Computed values

Crystal  Space group  Case  Theory  Remark  Result  observed
(112̄0) trigonal ordered Sn₀.₂₅Ge₀.₇₅ surface  P3m1  H-passivated thin film, t = 8.4 Å  PBE  -  distance between the film's outermost nuclei other than H 6.495 Å; shortest distance between two atoms other than H 2.482 Å  -
(110) orthorhombic CoNiB surface  Fmmm  5.4 Å thick  PBE  -  magnetic moment 0.36 μB per atom  -
Pt4TeSSe6  Pm  -  MS2  doubtful: it includes the strain energy of another functional's geometry  formation energy -0.34 eV per atom  -
tetragonal Sn₃N₄ (tin nitride)  I4₁/amd  Sn-site Ga (4-fold site), site fraction 1/12  PBEsol  -  calculated widest gap near the Fermi level 0.642 eV; calculated gap between filled and empty levels 0.000 eV  undoped Sn3N4 (Fd-3m): band gap = 1.6 eV (powder, soft X-ray absorption and emission spectroscopy)
orthorhombic PbSe (lead selenide)  Cmcm  2D slab, thickness of 2 layers  PBEsol  -  ionization energy 4.49 eV  -
monoclinic In₃GaAlAs₅  Cm  neutral As vacancy (next to 1 Al and 3 In), simulation box of 30 atoms  PBEsol  doubtful  net spin moment of the cell 0.081 μB; largest spin moment on one atom 0.010 μB  -
rhombohedral Ba₄HgCdSn₂  R3̄m  -  PBE  -  bulk modulus 25 GPa  -
(100) monoclinic NiCu₆ surface  C2/m  12.6 Å thick  MS2  -  work function 4.68 eV  -
tetragonal ordered Zr₀.₅Ti₀.₅O₂  I4̄m2  Ti-site Bi, -1% biaxial strain in the (001) plane, 1/5 doping  LDA  doubtful: it includes the strain energy of another functional's geometry  substitution energy 8.12 eV  -
HfSSe  P3m1  sheet, 1 layer  HSE06@PBE  -  calculated smallest direct gap 2.596 eV  -
rock-salt magnesium sulfide  Fm3̄m  -  MS2  -  calculated band gap 3.36 eV  -
MoSeTe  P63mc  sheet, 2 layers  HSE06@PBE  -  calculated band gap 1.21 eV  -
TiMoN  P3m1  neutral Ti vacancy, 27-atom cell, from the pure elements  PBEsol  -  formation energy 3.97 eV  -
trigonal WMoSe₃Te  P3m1  neutral Se vacancy (site 3 of 3), 24-atom supercell, elemental reference states  LDA  doubtful: it includes the strain energy of another functional's geometry  formation energy 3.57 eV  -
FeSi-type RuGe  -  Ge-site Si, site fraction 1/16  PBEsol  -  lattice constant a 4.822 Å; mean distance from the doped site to its 13 nearest neighbours 2.759 Å; change in volume per atom -0.483 %  -
tetragonal ordered Sc₀.₇₅In₀.₂₅N  P4/mmm  In-site Pb, site fraction 1/4  PBEsol  -  lattice constant a 3.202 Å; lattice constant c 9.166 Å; mean distance from the doped site to its 6 nearest neighbours 2.352 Å; change in volume per atom 1.585 %  -
tetragonal LaRhGe₃  I4mm  Ge-site Sn (4-fold site), site fraction 1/15  PET-MAD-S 1.6 (machine-learned potential)  -  substitution energy 0.25 eV  -
tetragonal Hf₂GeSiO₈  I4̄  -  PBE  -  electron effective mass 1.25 electron masses  -
In  P63/mmc  (0001) surface, 19.0 Å film  PBEsol+SOC  -  density of states within about 0.2 eV of the Fermi level 0.491 states/eV per atom  -
CaBrCl  P2/m  (110) surface, 3.5 Å film  LDA  -  electron affinity 2.22 eV  -
(100) orthorhombic Al₃As₂Sb surface  Imm2  8.3 Å thick  PBE  doubtful: it includes the strain energy of another functional's geometry  surface energy 0.64 J/m²  -
BiSbTeSe₂  -  2D slab  r2SCAN  doubtful: it includes the strain energy of another functional's geometry  formation energy -0.26 eV per atom  -
orthorhombic TaNb₂Si₆  C222  -  PBE  -  density 6.720 g/cm³; mean distance to the nearest neighbour 2.585 Å; lattice constant a 4.810 Å; lattice constant b 8.327 Å; lattice constant c 6.604 Å; mean distance from Ta to its 10 nearest neighbours 2.716 Å  -
Cr (chromium)  -  (001)-cut slab, thickness of about 10 Å, with substitution of the outermost Cr by Ni  PBE  -  density of states within about 0.2 eV of the Fermi level 1.224 states/eV per atom; largest spin moment on one atom 0.000 μB  -
(001) orthorhombic Ca₂InN surface  Cmcm  12.5 Å thick  PET-OMat-S (machine-learned potential)  -  surface energy 0.53 J/m²  -
B1 aluminum nitride  -  Al-site Mg, site fraction 1/16  PBEsol  -  lattice constant a 4.061 Å; mean distance from the doped site to its 6 nearest neighbours 2.100 Å; change in volume per atom 1.178 %  -
(112̄0) trigonal SnGeSi₄ surface  P3m1  H-passivated thin film, t = 4.0 Å  r2SCAN  -  surface energy relative to the bulk and H2 molecules 0.151 J/m²  -
(110) tetragonal ordered Sc₀.₅In₀.₅N surface  P4/mmm  9.1 Å thick  r2SCAN  -  ionization energy 3.88 eV  -
3R-CaGe2  R-3m  -  r2SCAN  -  volume 23.9 Å³ per atom  -
rhombohedral Hf₂Zr₂CN₃  R3̄m  Zr-site W, site fraction 1/8  r2SCAN  -  lattice constant a 3.234 Å; lattice constant c 31.53 Å; mean distance from the doped site to its 6 nearest neighbours 2.292 Å; change in volume per atom -1.031 %  -
monoclinic ordered Ge₀.₅Si₀.₅O₂  P2₁  neutral Si self-interstitial, 24-atom supercell, elemental reference states  PBE+D3(BJ)  doubtful: it includes the strain energy of another functional's geometry  formation energy 0.69 eV  -
Si3Ge2Sn  P3m1  neutral Si vacancy (next to 1 Si and 3 Sn), 24-atom cell  PBEsol  -  mean outward shift of the defect site's first shell of neighbours -0.385 Å; largest shift of a host atom 0.561 Å  -